crystal & symmetry & case & functional & remark & result & measured \\
\hline
Ba4N2HI & R-3m & - & DFT (r2SCAN) & - & theoretical minimum direct energy gap 1.439 eV & - \\
TiPdSi & P63mc & - & HSEsol & - & volume 14.7 A^3/atom & - \\
MgZn2PBr3 & Pm & - & PET-OMAD-S+D3(BJ) (machine-learned potential) & - & formation energy per atom -0.90 eV/atom & - \\
ordered Y3CdAl0.5In1.5 & I4mm & - & DFT (r2SCAN) & - & frequency of the lowest Γ-point optical mode (negative values denote imaginary frequencies) 54.56 cm-1 & - \\
Rb2H2S & C2/c & - & DFT-PBEsol & - & theoretical minimum direct energy gap 3.385 eV & - \\
Ti2NbV3N6 & R3 & - & r2SCAN+SOC & - & electronic density of states near the Fermi level (within about 0.4 eV) 0.567 states/eV per atom & - \\
CsO3Cl & R3m & on the lattice of CsO3Br & HSEsol & - & theoretical bandgap energy 7.27 eV & - \\
silver hydride & P63/mmc & - & HISS & - & electronic density of states near the Fermi level (within about 0.2 eV) 0.061 states/eV per atom & - \\
MgAlAsO & Pca21 & - & DFT (LDA) & - & volume 16.1 A^3/atom & - \\
BaRh2Cd & R-3m & - & DFT (r2SCAN) & - & unit-cell parameter a 4.651 Å; unit-cell parameter c 16.32 Å; D_calc 7.422 g/cc; average nearest-neighbor distance 2.733 Å & - \\
NbW & Fd-3m & -1% uniaxial strain along [001] & DFT-PBEsol & - & volume 16.4 A^3/atom & - \\
ordered In0.8Ga0.2P0.6Sb0.4 & R3m & at 2 GPa & DFT (r2SCAN) & - & volume 27.3 A^3/atom & - \\
ScZrLiZn & P4mm & - & optB86b-vdW & doubtful: it includes the strain energy of another functional's geometry & formation energy per atom -0.02 eV/atom & - \\
Mo3PdSe8 & R-3 & - & DFT-PBEsol & without LO-TO splitting & highest phonon wavenumber at q = 0 (without LO–TO splitting) 228 cm-1 & - \\
ZrMoN & P4/nmm & - & r2SCAN+SOC & - & formation energy per atom -1.28 eV/atom & - \\
BaCaY4O8 & F-43m & - & DFT (LDA) & - & electron effective mass 0.45 mₑ & - \\
ordered K0.5Li0.5BeSb & P-3m1 & - & DFT-PBEsol & - & formation energy per atom -0.24 eV/atom & - \\
InGa2BAs3P & Cm & - & DFT-PBEsol & - & incompressibility 76 GPa & - \\
SrY2P & R-3m & - & DFT (r2SCAN) & - & ρλ figure of merit for basal-plane transport 18.08 10⁻¹⁶ Ω m²; ρλ along the c-axis 61.20 10⁻¹⁶ Ω m² & - \\
Ti2NbTa3N6 & R3 & - & DFT-PBEsol & - & incompressibility 324 GPa & - \\
Mg3RuNi2In3 & P-62m & - & DFT (r2SCAN) & - & theoretical bandgap energy 0.00 eV & - \\
AgAuO2 & Pmmm & - & OFR2 & - & electronic density of states near the Fermi level (within about 0.2 eV) 0.261 states/eV per atom; avg. Fermi velocity vF 3.128 10⁵ m/s & - \\
CaAg4P2 & R-3m & - & MACE-MPA-0 (machine-learned potential) & - & incompressibility 65 GPa & - \\
Ba3SrTa2O9 & P-3m1 & +2.4% biaxial strain in the (10-10) plane & PET-OMat-S (machine-learned potential) & - & frequency of the lowest Γ-point optical mode (negative values denote imaginary frequencies) -84.28 cm-1 & - \\
WZn2Ag & P4/mmm & - & DFT-PBEsol & - & orientationally averaged unscreened plasma frequency 5.902 eV; in-plane Drude plasma frequency 6.222 eV; c-axis Drude plasma frequency 5.205 eV; (ρλ)_avg over directions 12.21 10⁻¹⁶ Ω m²; ρλ figure of merit for basal-plane transport 11.40 10⁻¹⁶ Ω m²; ρλ along the c-axis 14.22 10⁻¹⁶ Ω m² & - \\
NiAu & P4/nmm & at 8 GPa & EAM (force field) & without LO-TO splitting & highest phonon wavenumber at q = 0 (without LO–TO splitting) 242 cm-1 & - \\
Sc4AsSe3 & Cmmm & +3% biaxial strain in the (001) plane & DFT (r2SCAN) & - & electronic density of states near the Fermi level (within about 0.2 eV) 0.494 states/eV per atom; strain energy Es 17.58 meV per atom; average in-plane stress (tensile positive) 4.416 GPa & - \\
Zr2N2S & I4/mmm & - & DFT (r2SCAN) & - & volume 20.6 A^3/atom & Zr2N2S (P-3m1): volume = 14.43 Å³/atom (diffraction) \\
SrCa3Ag6Al2 & R3m & - & DFT (r2SCAN) & - & electronic density of states near the Fermi level (within about 0.4 eV) 0.480 states/eV per atom & - \\
A15 V3Pd & Pm-3n & - & DFT (LDA) & - & electronic density of states near the Fermi level (within about 0.4 eV) 1.309 states/eV per atom & - \\
BaAlGaSe4 & Ama2 & -3% uniaxial strain along [001] & DFT (r2SCAN) & - & frequency of the lowest Γ-point optical mode (negative values denote imaginary frequencies) 31.18 cm-1; average high-frequency dielectric constant 5.034; orientationally averaged refractive index in the long-wavelength limit 2.244 & - \\
InAl2As3 & P3m1 & - & hybrid DFT (HSE06) & - & theoretical minimum direct energy gap 1.668 eV & - \\